Calculated properties

* Mo₄SiGe (space group I422, no. 97): PBEsol+DMFT largest long-lived d-shell local moment in the paramagnetic state 0.101 μB, max. instantaneous d moment 1.772 μB, QP mass enhancement 1.127
* Li₂MgBr₄ (space group Cmmm, no. 65), strained +1.5% in shear between [100] and [001]: rVV10 (remark: without LO-TO splitting) top zone-centre optical mode 336 cm-1
* In6N5P (space group P31m): DFT-r2SCAN (remark: doubtful: the gap is so narrow that the bands may be crossed or inverted) computed direct band gap 0.046 eV
* MgBePb₂P₂As₂ (space group P1, no. 1): DFT-PBEsol Debye temperature from elastic wave velocities 247.3 K
* LaAg₂Al₂ (space group I4/mmm, no. 139), (110)-plane biaxial strain: +1.5%: PET-MAD-S 1.6 (machine-learned potential) (remark: doubtful: it relaxed to a cell whose proportions differ from the given one's by over 8%) average volume per atom 21.5 Å³/atom
* ZrTa2C (space group Cmmm), +1% biaxial strain in the (001) plane: optPBE-vdW (remark: without LO-TO splitting) top zone-centre optical mode 715 cm-1
* Sr₂SbCl (space group R3̄m, no. 166): HSE12 average electron effective mass 0.31 m_0
* r-boron nitride (space group R3m, no. 160), pressurized to 3 GPa: r2SCAN+rVV10 (remark: doubtful) c-axis lattice thermal conductivity at room temperature 23.17 W/m·K; vs experimental value: BN (P63/mmc) at ambient pressure: thermal conductivity = 4.8 W/(m K) (along c, 295 K, time-domain thermoreflectance)
* Hf2Nb2C3N (space group Pmmm): DFT-HSE06 average volume per atom 11.6 Å³/atom
* KF₂ (space group R3̄m, no. 166): DFT-HSE06 computed bandgap energy 2.66 eV
* B₂Al₄P₃As₃ (space group P3m1, no. 156): r2SCAN+D4 computed bandgap energy 0.63 eV
* BiSbSe₂Te (space group P2₁/m, no. 11), pressurized to 3 GPa: optB88-vdW min. optical phonon freq. at Γ (imag. as negative) 39.12 cm-1